r²SCAN run on C1 Ni6 Zn2 (space group Fm-3m) finished: net magnetic moment μ = 0.00 μB per atom
r²SCAN run on Mg1 O3 V1 (space group Cmcm), (111) facet finished: IP = 4.45 eV
HSE06 with spin-orbit coupling, on the junction's k-mesh run on ordered MgSe0.5S0.5 (space group P-4m2) finished: calculated bandgap of the junction crystal including SOC = 3.72 eV
r2SCANh run on orthorhombic lanthanum indate finished: volume = 14.0 Å³/atom; vs observed: volume = 13.97 Å³/atom (295 K, diffraction)
HSE06 run on Al1 Cu1 Te4 Zn2 (space group I-42m) finished: κph at 300 K along the most thermally conductive direction, from the BTE at the HSE06 level = 9.98 W/(m K)
r2SCAN+rVV10 run on tin sesquioxide (Sn2O3) (space group R-3) finished: compression modulus = 40 GPa
r2SCAN, for the best-conducting or the mean polarisation run on Al3 La2 Sn1 (space group P6/mmm) (remark: above a zero of ε1 at 0.67 eV that is too damped to count) finished: lowest plasmon energy ħω_p (highest-conductivity or averaged polarization) = 12.85 eV
r2SCAN+rVV10 run on Ca1 Cd1 Se4 Zn2 (space group I-4) finished: lattice contribution to the thermal conductivity at 300 K, maximized over direction (Boltzmann equation, r2SCAN functional) = 2.06 W/(m K)
r²SCAN run on CaZn4O5 (space group P3m1), (11-21) surface finished: E_surf = 0.80 J m-2
HSE06 run on Te2Se (space group P63mc) finished: calculated minimum direct band gap = 0.70 eV, calculated Eg^SOC = 0.13 eV
r2SCAN+rVV10 run on LiSrSb (space group Pnma) finished: shear elastic modulus = 29 GPa, tensile modulus = 70 GPa
r²SCAN run on Al1 Ge1 (space group P6_3/mmc) finished: density = 3.64 g/cm^3, decomposition energy (negative if stable) = 242 meV atom⁻¹, cohesive energy (E_coh) = 3.49 eV per atom, density of states at the Fermi level = 0.37 per eV per atom
r2SCAN+rVV10 run on BaCuScS3 (space group Cmcm) finished: shear elastic modulus = 42 GPa, tensile modulus = 104 GPa
r²SCAN run on O3 S1 Zn4 (space group R3m) finished: compression modulus = 120 GPa
HSE06 with independent particles, at long wavelengths run on Ba2AmTiO6 (space group P4/mmm) finished: HSE06 independent-particle birefringence in the long-wavelength limit = 0.037, long-wavelength refractive index (HSE06-IPA) = 2.15
derived from AMSET without the carriers' screening of phonons (r2SCAN's bands fitted to HSE06's, with spin-orbit coupling), and from the phonons' Boltzmann equation (r2SCAN) run on Hg1 Te3 Zn2 (space group Imm2), temperature: 300 finished: maximum p-type thermoelectric figure of merit at 600 K (κL scaled from 300 K) = 0.505
r²SCAN run on Ga2 Ge2 O8 Sr1 (space group P2_1/c), (102) facet finished: E_surf = 0.79 J m-2
r²SCAN run on Ca2 Ga1 Ge1 N1 (space group P2_1/m) finished: lattice contribution to the thermal conductivity at 300 K, maximized over direction (Boltzmann equation, r2SCAN functional) = 4.53 W/(m K)
r2SCAN+rVV10 run on Hf2 In1 Nb1 (space group Cmcm) finished: net magnetic moment μ = 0.00 μB per atom
r²SCAN run on Ti2Sn3O10 (space group P-421m) finished: formation energy per atom = -2.43 eV per atom
r2SCAN, from the Fermi surface run on Ge1 Nb5 Se8 (space group C2/m) finished: ⟨ħω_p⟩ = 1.72 eV
r²SCAN run on B2 Co1 Mo2 (space group Immm) finished: density = 8.93 g/cm^3, decomposition energy (negative if stable) = -8 meV atom⁻¹, cohesive energy (E_coh) = 6.13 eV per atom, density of states at the Fermi level = 0.52 per eV per atom
r²SCAN run on Ca1 Ga1 Li4 (space group Imma) (remark: relaxed again into space group Imma) finished: resistivity ρ at 300 K = 33.6 μΩ cm
r²SCAN run on Al1 Ta1 (space group P4/mmm) finished: net magnetic moment μ = 0.00 μB per atom
AMSET without the carriers' screening of phonons (r2SCAN's bands fitted to HSE06's, with spin-orbit coupling) run on Pb2 S1 Sb2 Te4 (space group P-3m1) finished: polar optical phonon (POP) fraction of intrinsic electron scattering at 600 K = 91 %, n-type power factor anisotropy at 600 K (AMSET, best-axis peak over worst-axis value at the same doping) = 1.1, AMSET-calculated best-axis power factor (PF) at 600 K, maximized over electron concentration = 40.5 μW/(cm K²), electrical conductivity σ calculated with AMSET for 10¹⁹ cm⁻³ electron doping at 600 K = 183 S/cm, AMSET-calculated mobility at 600 K for an electron concentration of 10¹⁹ cm⁻³ = 111 cm2/V·s
vdW-DF-cx run on Ca5 Si7 (space group Cmcm) finished: density = 2.54 g/cm^3, decomposition energy (negative if stable) = 26 meV atom⁻¹, density of states at the Fermi level = 0.47 per eV per atom
HSE06 run on ZrSe3 (space group P21/m) finished: assured hole DOS mass mdh calculated with the HSE06 hybrid functional = 0.90 mₑ, HSE06 mean in-plane hole mass = 0.389 mₑ
r²SCAN run on BaCu2SnSe4 (space group Ama2), (031) surface (remark: may be polar) finished: E_surf = 0.42 J m-2
r²SCAN run on V6GeC3 (space group P21/m) finished: density = 6.24 g/cm^3, decomposition energy (negative if stable) = 77 meV atom⁻¹, cohesive energy (E_coh) = 5.98 eV per atom, density of states at the Fermi level = 0.55 per eV per atom
r²SCAN run on O1 S1 Zn2 (space group I-42d), (110) facet finished: E_surf = 0.70 J m-2
r²SCAN run on Ag2 F6 Ir1 (space group C2/m) finished: volume = 14.8 Å³/atom
r2SCAN+rVV10 run on ordered Cd0.75Zn0.25Te (space group P-43m) finished: density = 5.77 g/cm^3, decomposition energy (negative if stable) = 8 meV atom⁻¹, cohesive energy (E_coh) = 2.47 eV per atom